Within PBEsol, LiAlS2 (space group P3m1) is found to have a static dielectric constant of 8.2.
HfSi7C8 (space group Pm, monoclinic) was studied in PBEsol, where its static dielectric constant equals 12.6.
Within PBE+D3(BJ), 2H-WSe2 (space group P63/mmc) (+3% biaxial strain in the (0001) plane) (remark: doubtful) is found to have a static dielectric constant of 13.6. Experiment gives unstrained WSe2 (P63/mmc) a static permittivity of 16 (in the basal plane).
Within PBE, half-Heusler TiPtGe (space group F-43m, cubic) is found to have a static dielectric constant of 24.9.
BAlNP (space group R3m) (+2% biaxial strain in the (0001) plane) was studied in PBEsol, where its static dielectric constant equals 10.1.
B4N3P (space group Cm) was studied in PBEsol, where its static dielectric constant equals 8.9.
Within PBEsol, MgZnO2 (space group P3m1) is found to have a static dielectric constant of 7.6.
MgZn5O6 (space group R3) was studied in PBEsol (remark: doubtful), where its static dielectric constant equals 9.2.
Within PBEsol, RbCl (space group Pm-3m, cubic) (-1.2% equibiaxial strain in (110)) is found to have a static dielectric constant of 7.3. Experimentally, unstrained RbCl (Fm-3m) has a static permittivity of 5 (at 2 MHz).
Within PBEsol, hexagonal Li3Sb is found to have a static dielectric constant of 12.3.
BaCu2O2 (space group I4_1/amd, tetragonal) was studied in PBE, where its static dielectric constant equals 15.7.
Within PBEsol, GaAlB2N4 (space group Cm, monoclinic) is found to have a static dielectric constant of 10.5.
Within PBE, Na2NiO2 (space group Cmc2_1, orthorhombic) (remark: doubtful) is found to have a static dielectric constant of 9.2.
Within PBE, orthorhombic SrH2 is found to have a static dielectric constant of 10.8.
Within PBE+D3(BJ), AlGaN2 (space group P4/mmm, tetragonal) is found to have a static dielectric constant of 30.2.
Within PBE+D3(BJ), SbCl3 (space group R-3, rhombohedral) is found to have a static dielectric constant of 8.4. Experimentally, SbCl3 (Pnma) has a static permittivity of 5.34 (290 to 295 K, at 100 MHz).
Ga3P2As (space group Imm2, orthorhombic) was studied in r2SCAN+D3(BJ)-ATM, where its static dielectric constant equals 11.9.
Within PBE, Ba2ZrTiO6 (space group Fm-3m) (at 5 GPa) (remark: doubtful) is found to have a static dielectric constant of 95.8.
Within PBEsol, hafnon (HfSiO4) is found to have a static dielectric constant of 11.8. In experiments on it, the static permittivity is 9.71 (powder, LCR meter at 1 MHz).
fluorite-type SrF2 was studied in PBE+D3, where its static dielectric constant equals 7.3. Experiment gives it a static permittivity of 6.4647 (fluorite, 298 K).
Within r2SCAN, wurtzite GaP (space group P6_3mc, hexagonal) (-0.75% equibiaxial strain in (0001)) is found to have a static dielectric constant of 11.0. Measurements on unstrained GaP (zincblende, F-43m) find a static permittivity of 11.1 (298 K).
Within PBE, cubic AlF3 (R32 starting configuration) is found to have a static dielectric constant of 4.9. In experiments on AlF3 (R-3c), the static permittivity is 6.
Within PBE, ScBN2 (space group P3m1, trigonal) is found to have a static dielectric constant of 274.4.
Within PBEsol, hexagonal La2O3 (+3% biaxial strain parallel to (0001), zero out-of-plane strain) is found to have a static dielectric constant of 39.8. As measured, unstrained La2O3 (P-3m1) has a static permittivity of 30 (approximate value).